First-principles data

ordered Mg0.5Zn0.5S [#115] by HSEsol => magnetic moment 0.00 μB/atom
Hf2Ti3C4 [#12] by DFT (r2SCAN) => median-to-maximum ratio of the plasma frequencies along the three principal axes 0.85, solar absorption efficiency of a flat surface 53 %, T_vis (daylight, 10 nm thick film) 29 %, plasmonic FOM (−Re ε/Im ε) at 633 nm 0.00, reflectance R at λ = 633 nm 43 %, reflectivity difference ΔR between polarisations at λ = 633 nm 10 points
chromium dinitride(10-13) slab [#194], ISPIN = 1 by DFT (r2SCAN) => surface energy σ 2.68 J m-2
Cr3MnAl2 [P4/mmm] by DFT (r2SCAN) => bulk modulus 93 GPa
Sb3O4Cl [#13] by the Bethe-Salpeter equation for an X-ray absorption spectrum (on r2SCAN's bands) => σ_abs at the first Cl K-edge XAS peak (BSE) 0.20 Mb
ScHf [P-6m2] by DFT (r2SCAN) => formation energy 0.04 eV/atom
chalcopyrite magnesium germanium phosphide by AMSET without the carriers' screening of phonons (r2SCAN's bands fitted to HSE06's, with spin-orbit coupling) => AMSET-calculated hole mobility μh at 900 K 21 cm² V⁻¹ s⁻¹, (S²σ)_max for hole doping (AMSET, T = 900 K) 23.7 μW/(cm K²), AMSET-predicted Seebeck coefficient α at nh = 10¹⁹ cm⁻³ and T = 900 K 467 μV K⁻¹, figure of merit zT at 900 K and optimal hole doping, using an assumed value of κl 1.13, hole mobility μh at 900 K along the second-highest-mobility axis (AMSET) 20 cm² V⁻¹ s⁻¹, 1/τ_POP (holes, pure crystal, 900 K) 98.0 per ps
h-yttrium indium oxide(11-20) slab by r2SCAN+rVV10 => surface energy σ 1.20 J m-2
Ca2Hf7O16 [#148], temperature: 300 by hybrid DFT (HSE06) => HSE06 κph(300 K) along the crystallographic c axis from the Peierls–Boltzmann equation 4.27 W m⁻¹ K⁻¹
BaIn2P2(10-1) slab [#11] by DFT (r2SCAN) => surface energy σ 0.59 J m-2
GeTeSe [#14] by r2SCAN+D4 => formation energy -0.15 eV/atom
Fe2Pt [#139] by DFT (r2SCAN) => bulk modulus 197 GPa
YAB (YAB) [#155] by DFT (r2SCAN) => formation energy -3.08 eV/atom
MgBeSn2P4 [#82] by r2SCAN+rVV10 => maximum directional lattice thermal conductivity at 300 K from the Boltzmann transport equation with r2SCAN 20.58 W m⁻¹ K⁻¹
ZnGaAsS [R3m], temperature: 300 by DFT (r2SCAN) => maximum directional lattice thermal conductivity at 300 K from the Boltzmann transport equation with r2SCAN 20.02 W m⁻¹ K⁻¹, isotropic average of the lattice thermal conductivity tensor at 300 K without isotopic disorder (phonon Boltzmann equation, r2SCAN meta-GGA) 20.53 W m⁻¹ K⁻¹, four-phonon scattering fraction for heat-carrying modes at 300 K from the Boltzmann transport equation with r2SCAN 9.9 %, Λ50 at 300 K (phonon BTE, r2SCAN) 197.1 nm, lattice thermal conductivity along the a axis at 300 K from the Boltzmann transport equation with r2SCAN 20.02 W m⁻¹ K⁻¹, component of the lattice thermal conductivity tensor along b at 300 K (DFT-r2SCAN, BTE) 20.02 W m⁻¹ K⁻¹
TiGaAl2 [#123], spin-orbit: if heavy by DFT (r2SCAN) => r2SCAN logarithmically averaged phonon energy ħω_log, with the spin-orbit coupling correction if any 24.4 meV, r2SCAN London penetration depth λL in the clean limit, including any SOC correction 39 nm, clean-limit coherence length (r2SCAN, with any SOC correction) 1021 nm, superconducting gap variation across the Fermi surface (r2SCAN, SOC-corrected where applicable) 95 %, λ × mean-squared phonon energy 316 meV²
monazite-type bismuth phosphate by r2SCAN+rVV10 => atomic volume 12.2 A^3/atom; vs experimental value: BiPO4 (P21/m): volume 13.44 Å³/atom (diffraction)
Ga4SnSb2Te [#121], temperature: 600, carriers: electrons, doping: 19 by DFT (r2SCAN) => inverse electron lifetime due to polar phonons in the impurity-free crystal at 600 K 7.5 per ps, electron DP constant 8.1 eV, ε∞ (AMSET input) 15.6
Co3Ni8 [C2/m] by r2SCAN, with independent particles => film k at 193 nm 1.89, film n at 193 nm 1.66, thickness giving an optical density (OD) of 3 at a wavelength of 193 nm 57 nm
zinc selenide by r2SCAN+rVV10 => mass density 5.34 g cm⁻³, ΔE vs. competing phases -494 meV atom⁻¹, E_coh 3.02 eV/atom; vs experimental value: density 5.262 g/cm³ (cubic, single crystal, 298 K), cohesive energy 2.7 eV per atom (zincblende)
Na2ZnGeO4 [#7] by r2SCAN+rVV10 => formation energy -1.92 eV/atom
Sr2Bi2O5 [#11] by r2SCANh => formation energy -2.11 eV/atom
Sr14Nb6O29 [#1] by r2SCAN+rVV10 => atomic volume 15.4 A^3/atom
germanium dioxide [#205] by r2SCAN+rVV10 => bulk modulus 287 GPa; vs experimental value: GeO2 (rutile type, P42/mnm): bulk modulus 250 GPa
ZnIn2Se4 [I-4] by DFT (r2SCAN) => maximum directional lattice thermal conductivity at 300 K from the Boltzmann transport equation with r2SCAN 5.64 W m⁻¹ K⁻¹
ScPtAl [#189] by DFT (PBEsol) => atomic volume 17.2 A^3/atom
alpha-mercury sulfide by Boltzmann transport at a constant relaxation time (r2SCAN's bands fitted to HSE06's, with spin-orbit coupling) => peak thermoelectric power factor (PF) for electrons at 600 K with a constant relaxation time of 10 fs 9.2 μW/(cm K²), best-axis power factor S²σ at optimal electron doping at 600 K for a relaxation time of 10 fs 11.4 μW/(cm K²), p-type power factor maximised over carrier concentration at 600 K for a 10 fs scattering time 30.1 μW/(cm K²), (S²σ)_max for hole doping along the highest-PF axis (CRTA, τ = 10 fs, T = 600 K) 38.2 μW/(cm K²), hole transport effective mass at 600 K and a carrier density of 10²¹ cm⁻³ 1.59 mₑ, Seebeck coefficient at 600 K and a hole concentration of 10²¹ cm⁻³ in the constant relaxation time approximation 127.8 μV K⁻¹
Co3(C2O4)(SeO3)2 [C2/m] by r2SCAN+U => formation energy -1.20 eV/atom
CrPd2Cu [#123] by DFT (r2SCAN) => largest site-resolved magnetic moment 3.45 μ_B, magnetization 0.00 T, magnitude of the spin polarisation P at the Fermi energy 0.00 %, magnetic energy difference ΔE = E_other − EFM (lowest-energy other order) -48 meV per magnetic atom
ZnGeAsP [I212121], gap: HSE06, wavelength: 589, thickness: 500 by r2SCAN with independent particles and HSE06's gap, where absorption reaches 1 per μm (remark: by direct transitions alone, 0.19 eV above the indirect gap) => photon energy at which the absorption coefficient reaches 1 μm⁻¹ 1.90 eV
Zn3Hf2O7 [Cmc21] by hybrid DFT (HSE06) => magnetic moment 0.00 μB/atom
chalcopyrite lithium indium telluride by hybrid DFT (HSE06) => calculated energy band gap 2.30 eV; vs experimental value: band gap 1.5 eV (tetragonal, direct)